At the PBEsol level, LaAuSb₂ (space group P4/nmm) shows a longitudinal sound velocity of 3.52 km s⁻¹, a transverse sound velocity of 1.85 km s⁻¹ and a Debye temperature TD of 208 K. At the r2SCAN+rVV10 and r2SCAN level, BiCdO₂Cl (space group P2₁/m) shows an effective mass of the hole polaron of 6.1 m_0. At the r2SCAN with spin–orbit coupling level, AuCrTe₂ (space group R-3m) shows a magnetocrystalline anisotropy constant of 0.64 MJ/m³ and an E_MAE of 0.45 meV per magnetic atom. At the r2SCAN level, LaPd5 on 6H-SiC(000-1) shows an interfacial energy σ of 0.25 J/m^2. According to r2SCAN with HSE06 band edges, the Cl_O defect in Mg₂SiO₄ (space group Cmc2₁) (4a (0, 0.45, 0.98), allowed μi giving the lowest defect ΔHf) (remark: further charges may be stable) has a ΔEf(q = +1) with the Fermi energy at the VBM of -0.59 eV and a ΔEf(q = -1) with the Fermi energy at the VBM of 11.70 eV. According to r2SCAN, Ba8Zn2In3 (space group P2/m) has a Vzz(Zn) of -3.09 ×10²¹ V/m², an EFG asymmetry parameter η at the Zn site of 0.68, a Zn quadrupolar coupling magnitude of 9.12 MHz and a highest-frequency Zn NQR line of 2.55 MHz. At the r2SCAN+rVV10 level, the lithium (110)/magnesium aluminate (001) interface (remark: this method failed its lab check) shows a θc of 55 deg. According to r2SCAN, Co₃VSe₂S₂ (space group Cmm2) (remark: With all its spins parallel, the crystal lies 52 meV per spin above this order in r2SCAN, which is far more than in the model. So its spins don't follow the model, and none of these values can be relied on) has a TCW of -158 K. At the r2SCAN level, Co3Pt (space group Pmmn) shows a Vzz(Pt) of -0.91 ×10²¹ V/m² and an EFG asymmetry parameter η at the Pt site of 0.37. According to r2SCAN+rVV10, Y₃IrTe₂ (space group Immm) has a V/N of 27.5 Å³ per atom. At the r2SCAN level, Sr₂RuIrO₆ (space group R-3) shows a Ru quadrupolar coupling magnitude of 5.61 MHz, a highest-frequency Ru NQR line of 1.68 MHz, a Vzz(Ir) of 0.54 ×10²¹ V/m², an EFG asymmetry parameter η at the Ir site of 0.00, an Ir quadrupolar coupling magnitude of 10.7 MHz and a highest-frequency Ir NQR line of 5.33 MHz. At the r2SCAN level, AgAuF₆ (space group P312) shows a root-mean-square displacement of Ag along one axis at 298 K of 0.112 Å, a root-mean-square displacement of Au along one axis at 298 K of 0.109 Å and a root-mean-square displacement of F along one axis at 298 K of 0.162 Å. At the r2SCAN shifted to the HSE06 gap level, Ba₂RhOF₆ (space group Cc) shows an α_dir(589 nm) of 41 per μm. At the GW (G0W0@r2SCAN) level, BaAu₂S₂ (space group I4₁/amd) shows a theoretical bandgap of 2.98 eV. As measured, it has a band gap of 2.49 eV. At the r2SCAN+rVV10 level, a film of tetragonal dizirconium silicide (001) on cubic silver oxide (100) shows a dipole-induced potential shift at the interface of -1.14 eV. At the r2SCAN level, Co₂Sn₃ (space group R-3c) shows a magnon bandwidth W of 299 meV, a spin wave stiffness D of 552 meV Å² and a micromagnetic exchange constant of 4.0 pJ/m. At the r2SCAN with spin–orbit coupling level, YTi₄Co₅ (space group P4/mmm) shows a magnetocrystalline anisotropy constant of -0.27 MJ/m³. According to r2SCAN, V4Rh3Pt2 (space group C2/m) has a Vzz(Pt) of 9.31 ×10²¹ V/m² and an EFG asymmetry parameter η at the Pt site of 0.28. At the r2SCAN level, Y₃Mg₃RhPtCu (space group P-6) shows a Vzz(Pt) of 18.6 ×10²¹ V/m² and an EFG asymmetry parameter η at the Pt site of 0.00. At the DD-RSH-CAM level, the V_O defect in Ba₂HfTiO₆ (space group P4mm) (at (0.5, 0.5, 0.96) on the 1b Wyckoff position) (remark: further charges may be stable) shows a (+1/+2) charge transition level below the CBM of 1.21 eV. According to r2SCAN, ordered BeTe₀.₅Se₀.₅ (space group I-42d) (remark: signs depend on the cell's orientation) has a Pockels tensor component r63 (electronic part) of 0.49 pm/V and a Pockels tensor component r41 (electronic part) of 0.49 pm/V. According to r2SCAN, YNi₂Ga₂ (space group P4/nmm) has a universal anisotropic index of 0.84. According to r2SCAN, PdPt₂F₉ (space group C2) has a magnetic moment on the palladium atom of 0.87 μ_B and a magnetic moment on the platinum atom of -0.05 μ_B. At the r2SCAN with spin–orbit coupling level, Co₂CrIn (space group Fm-3m) shows a Co orbital moment for magnetization along [1 1 −1] of 0.046 μ_B, a Cr orbital moment for magnetization along [1 1 −1] of -0.007 μ_B and a Cr orbital moment for magnetization along [1 −1 0] of -0.016 μ_B. According to r2SCAN+rVV10, Sn(NH2)2F2 (space group C2/m) (at 300 K) has a lattice thermal conductivity along the b axis of 15 W m-1 K-1. According to r2SCAN+rVV10, the gold (111)/ditungsten boride (101) interface has a W_adh (upper limit 2 × metal surface energy) of 2.08 J/m^2. According to r2SCAN with spin–orbit coupling, Zr₂Fe (space group C2/m) has a μ_orb of Fe (spins ∥ [−0.03 0 1]) of 0.042 μ_B. At the r2SCAN level, the 197Au Mössbauer parameters of Hf₂TaAu (space group P4/mmm) shows an electric quadrupole splitting at the gold nucleus of -2.59 mm/s, a Vzz(Au) of -24.5 ×10²¹ V/m² and an EFG asymmetry parameter η at the Au site of 0.00. According to r2SCAN, CaPdPt2B (space group P4/mmm) has a Vzz(Pt) of -17.5 ×10²¹ V/m² and an EFG asymmetry parameter η at the Pt site of 0.18. According to r2SCAN with HSE06 band edges, the Sn_Sb defect in Sr₂Sb₂O₂Se₃ (space group C2/m) (growth conditions giving the lowest defect formation energy) (remark: By its imaginary polar vibration the perfect crystal would distort at 0 K, and these numbers are for the undistorted form) has a ΔEf(q = 0) with the Fermi energy at the VBM of 0.62 eV and a ΔEf(q = -1) with the Fermi energy at the VBM of 0.62 eV. According to r2SCAN with HSE06 band edges, the Hf_La defect in pyrochlore La₂Hf₂O₇ has a (-2/0) charge transition level below the CBM of 1.08 eV and a (-3/-2) charge transition level below the CBM of 0.61 eV. According to r2SCAN with spin–orbit coupling, holes in CoAuS2 (space group P63/mmc) (remark: The undoped crystal's own electrons and holes change the coefficient by 10 μV/K or more up to 10¹⁹ per cm³ at 600 K and up to 10²⁰ at 900 K, and the second set's often at heavier doping and lower temperature too. Those values, of which some even have their sign reversed, hang on the gap, and on giving electrons and holes the same relaxation time. r2SCAN usually makes a gap too narrow. HSE06 gives these bands a gap of 1.17 eV) has a S at carrier concentration 1e+21 cm⁻³ and T = 300 K of 54 uV/K.